tetragonal Na4SrSeI4 [I-4] by HSE06 => calculated least direct gap 4.14 eV
orthorhombic NiRuO2(OH)2 [Fdd2] by r²SCAN+U => calculated least direct gap 0.70 eV
orthorhombic BaFeON [I2_12_12_1] by HSE06 => calculated least direct gap 3.14 eV
rhombohedral Sr2La2N3Cl [R-3m], no spin by HSE06 => calculated least direct gap 1.59 eV, density 5.36 g/cm³
monoclinic LiAg2VO4 [Pc] by HSE06 => calculated least direct gap 3.23 eV
cubic Sr3SbBr3 [I4_132] by HSEsol => calculated least direct gap 2.25 eV, calculated band gap with spin-orbit coupling 2.09 eV, density 3.95 g/cm³, energy above competing phases 17 meV/atom
cubic CsI [Fm-3m] by r2SCAN => calculated least direct gap 4.48 eV; vs experiment: CsI (Pm-3m): band gap = 6.2 eV
tetragonal MgCdSiS4 [I-4] by HSE06 => calculated least direct gap 4.26 eV
rhombohedral ordered PbHf0.5Ti0.5O3 [R3m] by HSE06 => calculated least direct gap 3.95 eV, density 9.18 g/cm³, energy above competing phases 39 meV/atom
CsMgI3 [P63/mmc] by HSE06 => calculated least direct gap 4.18 eV; vs experiment: band gap = 4.8 eV (CsNiCl3 type, approximate value)
orthorhombic Fe3GeN4 [Pmn2_1] by r2SCAN => calculated least direct gap 0.65 eV
monoclinic KCuAu2S2 [C2/m] by r2SCAN => calculated least direct gap 1.44 eV